hcp lutetium by MS2 → length of lattice vector a 3.468 Å, lattice parameter c 5.382 Å [experimental value: a = 3.505 Å (hcp)]
vacancy-ordered double perovskite cesium tin(IV) bromide (space group Fm3̄m, no. 225) by revPBE → length of lattice vector a 11.781 Å [experimental value: a = 10.79 Å (J1_1 (K2PtCl6 type), diffraction)]
cubic Laves phase Ir₂Gd by AM05 → length of lattice vector a 7.501 Å [experimental value: a = 7.55 Å (C15 Cu2Mg type)]
tetragonal MoNa₃O₄Cl (space group P4/nmm, no. 129) by PBE+U → length of lattice vector a 7.591 Å, lattice parameter c 5.404 Å [experimental value: a = 7.494, c = 5.341 Å (296 K, diffraction)]
orthorhombic MnSO₄ (manganese sulphate) (space group Cmcm, no. 63) by rev-vdW-DF2 → length of lattice vector a 5.324 Å, b-axis length 8.055 Å, lattice parameter c 6.755 Å [experimental value: a = 5.267, b = 8.046, c = 6.848 Å (diffraction, on the paper's own axes)]
trigonal Al₃Pt₂ (space group P3̄m1, no. 164) by r2SCAN0 → length of lattice vector a 4.204 Å, lattice parameter c 5.130 Å [experimental value: a = 4.207, c = 5.173 Å (Ni2Al3 type, powder XRD with LaB6 standard)]
orthorhombic CsB₃O₅ (cesium triborate) (space group P2₁2₁2₁, no. 19) by r2SCAN0 → length of lattice vector a 5.999 Å, b-axis length 8.438 Å, lattice parameter c 9.603 Å [experimental value: a = 6.18, b = 8.48, c = 9.17 Å (diffraction, on the paper's own axes)]
β-pyrochlore Os₂KO₆ by r2SCAN meta-GGA → length of lattice vector a 10.095 Å [experimental value: a = 10.09 Å (beta-pyrochlore)]
PtS (space group P42/mmc) by DFT-LDA → length of lattice vector a 3.445 Å, lattice parameter c 6.048 Å [experimental value: a = 3.47, c = 6.1 Å (cooperite)]
orthorhombic ZrGeTe₄ (space group Cmc2₁, no. 36) by r2SCAN+rVV10 → length of lattice vector a 4.007 Å, b-axis length 16.194 Å, lattice parameter c 11.078 Å [experimental value: a = 3.986, b = 15.95, c = 11.021 Å (orthorhombic layered, single crystal XRD, on the paper's own axes)]
monoclinic In₄P₆S₁₈ (space group P2₁/c, no. 14) by r2SCAN meta-GGA → length of lattice vector a 7.096 Å, lattice parameter c 18.397 Å, β 106.82 degrees
OsO2 (space group P42/mnm) by rVV10 → length of lattice vector a 4.534 Å, lattice parameter c 3.251 Å [experimental value: a = 4.52, c = 3.2 Å (C4 (rutile) type)]